{"formula": "tetragonal O₃PbTi", "sg": "P4mm", "xc": "DFT (PBEsol)", "cell volume per atom [Å³/atom]": 13, "measured": "volume 12.66 Å³/atom (90 K, diffraction)"}
{"formula": "GeHgMgSe₄", "sg": "C2", "xc": "DFT (PBE)", "cell volume per atom [Å³/atom]": 28}
{"formula": "marcasite-type RuAs2", "sg": "Pnnm", "xc": "DFT (PBE)", "cell volume per atom [Å³/atom]": 17, "measured": "volume 16.61 Å³/atom (diffraction)"}
{"formula": "tantalum tungsten nitride (TaWN₂)", "sg": "P6̄m2", "xc": "DFT (PBEsol)", "cell volume per atom [Å³/atom]": 10}
{"formula": "LiPd2Sb", "sg": "Fm-3m", "xc": "MACE-MPA-0 (machine-learned potential)", "cell volume per atom [Å³/atom]": 16}
{"formula": "Cu3Au-type Au₃Li", "xc": "DFT (PBEsol)", "cell volume per atom [Å³/atom]": 16, "measured": "volume 15.68 Å³/atom (diffraction)"}
{"formula": "sodium lithium copper chloride (Na₂LiCu₃Cl₆)", "sg": "P31m", "xc": "DFT (PBE)", "cell volume per atom [Å³/atom]": 23}
{"formula": "Al₂AsP", "sg": "Cm", "xc": "GFN1-xTB (tight binding)", "cell volume per atom [Å³/atom]": 21}
{"formula": "MoS₈SnTiW", "sg": "P1̄", "xc": "DFT (r2SCAN)", "cell volume per atom [Å³/atom]": 21}
{"formula": "alpha-O₅Ti₃", "xc": "DFT (PBEsol)", "cell volume per atom [Å³/atom]": 11, "measured": "volume 10.77 Å³/atom (diffraction)"}
{"formula": "Mg2SnSiO6", "sg": "R3", "xc": "DFT (PBE)", "cell volume per atom [Å³/atom]": 10}
{"formula": "Sb3Ga3P2As4", "sg": "Cm", "xc": "DFT (PBEsol)", "cell volume per atom [Å³/atom]": 23}
{"formula": "CrLiSSe", "sg": "R3m", "xc": "DFT (PBE)", "cell volume per atom [Å³/atom]": 17}
{"formula": "zirconium ruthenium nitride (ZrRuN₂)", "sg": "R3̄m", "xc": "DFT (PBE)", "cell volume per atom [Å³/atom]": 11}
{"formula": "Ni2P", "sg": "P-62m", "xc": "DFT (PBEsol)", "cell volume per atom [Å³/atom]": 11, "measured": "volume 11.17 Å³/atom (diffraction)"}
{"formula": "beta-O₅V₂", "xc": "PET-OMAD-S+D3(BJ) (machine-learned potential)", "cell volume per atom [Å³/atom]": 11, "measured": "O5V2 (Pmmn): volume 12.65 Å³/atom (diffraction)"}
{"formula": "HfO₈Si₂Sn", "sg": "Fmm2", "xc": "SevenNet-0 (machine-learned potential)", "cell volume per atom [Å³/atom]": 24}
{"formula": "Ta₂Co intermetallic", "sg": "I4/mcm", "xc": "DFT (PBE)", "cell volume per atom [Å³/atom]": 16, "measured": "volume 15.49 Å³/atom (diffraction)"}
{"formula": "gallium antimonide (GaSb)", "xc": "PET-MAD-S 1.6 (machine-learned potential)", "cell volume per atom [Å³/atom]": 29}
{"formula": "Sb2O3", "sg": "P21/c", "xc": "MACE-MPA-0+D3(BJ) (machine-learned potential)", "cell volume per atom [Å³/atom]": 17, "measured": "Sb2O3 (Fd-3m): volume 17.17 Å³/atom (diffraction)"}
{"formula": "mercury zinc selenide (Hg₄ZnSe₅)", "sg": "R3m", "xc": "DFT (PBE)", "cell volume per atom [Å³/atom]": 29}
{"formula": "LaYZr2O7", "sg": "Imma", "xc": "DFT (r2SCAN)", "cell volume per atom [Å³/atom]": 14}
{"formula": "tin silicide (SnSi₄)", "sg": "C2/m", "xc": "DFT (PBEsol)", "cell volume per atom [Å³/atom]": 23}
{"formula": "wurtzite GaAs", "sg": "P63mc", "xc": "DFT (PBEsol)", "cell volume per atom [Å³/atom]": 23, "measured": "GaAs (F-43m): volume 22.59 Å³/atom (diffraction)"}
{"formula": "EuMg₂Bi₂ intermetallic", "sg": "P3̄m1", "xc": "DFT (PBEsol)", "cell volume per atom [Å³/atom]": 30, "measured": "volume 30.90 Å³/atom (173 K, diffraction)"}
{"formula": "BeOs2Si", "sg": "Fm-3m", "xc": "DFT (PBEsol)", "cell volume per atom [Å³/atom]": 12}
{"formula": "wurtzite MgTe", "xc": "MACE-MPA-0 (machine-learned potential)", "cell volume per atom [Å³/atom]": 34, "measured": "volume 32.42 Å³/atom (diffraction)"}
{"formula": "GeO₃Ti", "sg": "R3̄", "xc": "DFT (PBE)", "cell volume per atom [Å³/atom]": 16}
{"formula": "indium gallium arsenide (InGaAs₂)", "sg": "Cm", "xc": "DFT (r2SCAN)", "cell volume per atom [Å³/atom]": 26}
{"formula": "GaInPSb", "sg": "P3m1", "xc": "DFT (PBE)", "cell volume per atom [Å³/atom]": 28}
{"formula": "BeCd₂SSe₂", "sg": "Imm2", "xc": "DFT (PBE)", "cell volume per atom [Å³/atom]": 24}
{"formula": "AsPSn₂", "sg": "P4/mmm", "xc": "SevenNet-0 (machine-learned potential)", "cell volume per atom [Å³/atom]": 23}